DFT results

At the DFT (PBEsol) level, the (01-1) face of triclinic Ca7MgO16 (P1) shows a surface energy per unit area of 0.63 J/m².
According to r2SCAN meta-GGA, hexagonal Hf3Mg5 (P-6m2) has a theoretical bandgap energy of 0.00 eV.
In experiments on Cd0.75Zn0.25O (alloy, Fm-3m), the optical gap is 2.8 eV. At the HSEsol level, orthorhombic ordered Cd0.75Zn0.25O (Pmn2_1) shows a theoretical bandgap energy of 1.21 eV.
As measured, Ta2SrK2O7 (I4/mmm) has a band gap of 3.8 eV (powder, diffuse reflectance). At the HSE06 hybrid DFT level, tetragonal Ta2SrK2O7 (I4/mmm) shows a theoretical lowest direct bandgap of 4.10 eV and a theoretical electronic band gap Eg with SOC included of 3.61 eV.